Simulation summary

According to DFT-PBEsol, K2TiN2 (P-3m1) has an atomic volume of 17.9 Å^3/atom.

According to DFT (r2SCAN), NbW2 (Fd-3m) has an atomic volume of 17.5 Å^3/atom.

At the DFT-PBEsol level, CuAl2-type In2Cu shows a density of states within about 0.4 eV of the Fermi energy of 0.364 states/eV per atom.

According to SG4, SrIr2P2 (I4/mmm) has an atomic volume of 18.1 Å^3/atom.

At the DFT (r2SCAN) level, Ba4Ca2SnGeTe8 (C2/m) (+1.5% shear strain between [001] and [010]) shows a calculated VBM–CBM gap of 1.75 eV.

At the DFT (r2SCAN) level, In3Ga3N5As (P3m1) shows an a-axis length of 3.490 Å, a lattice parameter c of 17.33 Å, a density of 6.347 g/cm³ and a mean NN distance of 2.074 Å.

At the DFT (LDA) level, AlPSe (P2_1/m) shows a formation enthalpy of -0.47 eV per atom.

According to vdW-DF-cx, titanite-type CaSi2O5 (C2/c) has a calculated VBM–CBM gap of 5.07 eV.

According to hybrid DFT (HSE06), TiPtGeSi (Pmn2_1) has a calculated VBM–CBM gap of 0.00 eV.

According to HSE06+D3(BJ), H2HgF4 (C2/m) has a calculated VBM–CBM gap of 4.65 eV.

According to r2SCAN+D3(BJ), Bi3Se4 (R-3m) has a density of states within about 0.2 eV of the Fermi energy of 0.383 states/eV per atom.

At the MS-PBEl level, BaSrRu2O6 (Imm2) shows a total magnetic moment per atom of 0.40 μB per atom.

According to DFT-PBEsol, NbOF2 (P4/mmm) has an elastic tensor component C13 of 28.87 GPa, an elastic tensor component C33 of 548.1 GPa, an elastic tensor component C44 of 27.59 GPa, a νH of 0.326, a longitudinal wave velocity of the polycrystalline aggregate of 7.536 km s⁻¹ and a transverse elastic wave velocity in the polycrystal of 3.829 km s⁻¹.

At the PBE0 level, Cu2ZnGeTe4 (Fmm2) shows a calculated VBM–CBM gap of 0.99 eV.

According to hybrid DFT (HSE06), Ni2AgCu5 (C2/m) (+1% strain applied along the [001] axis) has a total magnetic moment per atom of 0.19 μB per atom.

At the HSE06+D3(BJ) level, ordered TaMoS3.5Te0.5 (P3m1) (-1% strain applied along the [1-100] axis) shows a density of states within about 0.4 eV of the Fermi energy of 0.272 states/eV per atom.

According to DFT (LDA), Se (R-3m) has an atomic volume of 23.4 Å^3/atom. In the lab, Se (P21/c) shows a volume of 30.13 Å³/atom (diffraction).

At the PBEsol+DMFT level, D03 Mn3Si shows a calculated VBM–CBM gap of 0.00 eV. Measurements on it find a band gap of 0 eV (a metal, no gap).

At the DFT-PBEsol level, Li3VO4 (I4/mmm) shows a density of 3.512 g/cm³, a mean NN distance of 1.902 Å, an a-axis length of 3.934 Å, a lattice parameter c of 8.294 Å and a ⟨dNN⟩ (V site, 6-fold coordination) of 1.904 Å.

According to WC, SrAuIn (Pnma) has a density of states within about 0.4 eV of the Fermi energy of 0.508 states/eV per atom.

At the DFT-PBEsol level, PtAuAg10 (Cm) (-0.8% strain applied along the [010] axis) shows a density of states within about 0.4 eV of the Fermi energy of 0.291 states/eV per atom, an elastic strain energy of 0.491 meV/atom and a uniaxial stress (tension positive) of -1.306 GPa.

At the DFT (r2SCAN) level, rock-salt ScSe (Fm-3m) (-4.5% biaxial strain in the (111) plane) shows an atomic volume of 19.7 Å^3/atom. In experiments on unstrained ScSe (Fm-3m), the volume is 20.09 Å³/atom (diffraction).

According to DFT-PBEsol, Ti2W2Co2NiPt (Cmmm) (-0.5% biaxial strain in the (001) plane) has an atomic volume of 13.2 Å^3/atom.

According to r2SCAN+D4, CH5NO2 (Pc) (external pressure of 1 GPa) has a calculated minimum direct energy gap of 5.008 eV.